First-principles data

We ran HSE on MgLi2I4 [Cmmm] and found that its E_f is -1.3 eV per atom.
We ran GGA-PBEsol on ordered Hf1.5Ti0.5Cu3 [Amm2] and found that its V/N is 15 Å³/atom.
We ran GGA-PBEsol on HgSn4S2Te3 [I4/mmm] and found that its DOS within ~0.2 eV of EF is 0.336 states/eV per atom.
When Nb2VSiGe5 [C2] is calculated with LAK, the DOS within ~0.2 eV of EF is 0.415 states/eV per atom.
When Ca6SnSiO2 [P4/mmm] is calculated with r²SCAN, the theoretical minimum direct band gap is 0.147 eV.
When CuNi2Co2 [R3m] is calculated with r²SCAN-L (remark: doubtful: it includes the strain energy of another functional's geometry), the E_f is 0.0 eV per atom.
We ran GGA-PBEsol on Sn3In3Cu4 [P3m1] and found that its V/N is 20 Å³/atom.
When Ga2InAlCu2Ag2Se4Te4 [C2] is calculated with r²SCAN, the shortest Ag–neighbor distance in the first coordination shell is 2.637 Å and the distance from Ag to its farthest first-shell neighbor is 2.757 Å.
When Co2B [I4/mcm] is calculated with MS-B86bl, the E_f is -0.2 eV per atom.
When TaPt2Ni [I4/mmm] (+2% uniaxial strain along [001]) is calculated with GGA-PBEsol, the V/N is 14 Å³/atom.
When Ni3In [Pm-3m] (spins ferromagnetic) is calculated with TM, the net magnetization is 0.2 μ_B/atom.
We ran HSE on Cd3Mg2S4Se [Imm2] and found that its theoretical energy band gap is 2.6 eV.
When Mo2B [P-31m] is calculated with r²SCAN, the volumetric mass density is 8.566 g/cc, the average distance from each atom to its closest neighbor is 2.154 Å, the unit-cell edge length a is 5.340 Å, the lattice parameter c is 4.773 Å and the mean bond length between the B site and its 6 nearest neighbours is 2.156 Å. Measurements on Mo2B (I4/mcm) find a density of 9.1 g/cm³.
When Al3Pd4La2Si [P-4m2] ((100) biaxial strain, ε = +1.6%) is calculated with HSE, the V/N is 20 Å³/atom.
We ran r²SCAN on NiCoTa2Si4 [Pm] and found that its mean bond length between the Ta site and its 16 nearest neighbours is 2.917 Å.
When Ti2CaBaO6 [Pmm2] ((100) biaxial strain, ε = +1.2%) is calculated with PBE0+SOC, the theoretical minimum direct band gap is 4.936 eV.
We ran mBEEF on ordered Cd0.75Hg0.25S [Amm2] and found that its theoretical energy band gap is 1.2 eV.
When Al2Ag6Ni3Ir [P3m1] (cell parameters taken from IrNi3Cu6Al2) is calculated with r²SCAN, the theoretical energy band gap is 0.0 eV.
When ordered BaZn3.5Cd0.5 [P-4m2] (under uniaxial strain of +1% in the [110] direction) is calculated with SevenNet-0 (machine-learned potential), the V/N is 24 Å³/atom.
When C24H16F4I2N2 [P-1] (under uniaxial strain of -1.2% in the [010] direction) is calculated with rVV10, the V/N is 11 Å³/atom. In experiments on unstrained C24H16F4I2N2 (P-1), the volume is 11.66 Å³/atom (173 K, diffraction).
We ran SOGGA on Cu3V [Pm-3m] (remark: without LO-TO splitting) and found that its highest phonon wavenumber at q = 0 (without LO–TO splitting) is 265 cm^-1.
We ran GGA-PBEsol on LaLi2Si2 [P4/mmm] and found that its V/N is 20 Å³/atom.
We ran r²SCAN on Ga6AlAs6Sb [R3m] (+3% biaxial strain in the (11-20) plane) and found that its V/N is 25 Å³/atom.
When AlGa2BiN4 [Ama2] is calculated with r²SCAN, the V/N is 13 Å³/atom.
We ran HSE06+D3 on C18H10Cl2O2S2 [P-1] (pressurized to 2 GPa) and found that its unit-cell edge length a is 3.698 Å, its lattice parameter b is 8.549 Å, its lattice parameter c is 11.01 Å, its volumetric mass density is 1.887 g/cc, its average distance from each atom to its closest neighbor is 1.262 Å and its shortest O–neighbor distance in the first coordination shell is 1.224 Å. In the lab, C18H10Cl2O2S2 (P-1) shows a = 3.861, b = 8.825, c = 11.232 Å (single crystal, 130 K, single-crystal X-ray diffraction, on the paper's own axes).
When Ag4Nb [R-3m] is calculated with r²SCAN, the E_f is 0.1 eV per atom.
When Zn2AgSc [Fm-3m] is calculated with MS0, the theoretical energy band gap is 0.0 eV.
When Pd4ZrTi2Ge2Si2 [Immm] is calculated with GGA-PBEsol, the V/N is 15 Å³/atom.
When Fe3Cr [R-3m] is calculated with WC, the E_f is 0.1 eV per atom.
When RhCa2 [I4/mcm] is calculated with HISS, the V/N is 26 Å³/atom.
We ran GGA-PBEsol on FeYB [P4/nmm] (pressurized to 16 GPa) and found that its unit-cell edge length a is 3.469 Å, its lattice parameter c is 6.328 Å, its volumetric mass density is 6.785 g/cc, its average distance from each atom to its closest neighbor is 2.243 Å, its shortest B–neighbor distance in the first coordination shell is 2.033 Å and its distance from B to its farthest first-shell neighbor is 2.033 Å.
We ran r²SCAN on K2LiAg3V2O8 [P-4] (+2% biaxial strain in the (001) plane) and found that its effective mass of electrons is 1.02 m_0.